Computed values

We ran PBE+U on Gd2RuMnO6 (Fm-3m) (on the lattice of La2RuMnO6) (remark: doubtful) and found that its density of states within about 0.2 eV of the Fermi energy is 0.420 states/eV per atom and its spin polarisation of the electronic states near the Fermi level is -25.23 %.

We ran CHGNet 0.3.0 (machine-learned potential) on hexagonal PdAg₃ (P-6m2, no. 187) and found that its G_VRH is 18.68 GPa, its polycrystalline Young's modulus (Hill) is 52.73 GPa, its stiffness matrix element C11 is 126.9 GPa, its stiffness matrix element C12 is 94.08 GPa, its stiffness matrix element C13 is 78.46 GPa and its stiffness matrix element C33 is 133.1 GPa.

We ran PBE+D3(BJ) on monoclinic ordered SnSe₀.₇₅S₁.₂₅ (Cm, no. 8) (+0.75% biaxial strain in the (001) plane) and found that its calculated electronic band gap is 0.81 eV. Experimentally, unstrained SnSe0.75S1.25 (alloy, P-3m1) has an optical gap of 1.71 eV (300 K, piezoreflectance).

We ran DFT (PBE) on Nb2P5 (Pnma) (+0.5% biaxial strain in the (001) plane) and found that its largest Nb–ligand distance in the first coordination shell is 3.012 Å and its perpendicular strain ε⊥ along the (001) normal is -0.238 %.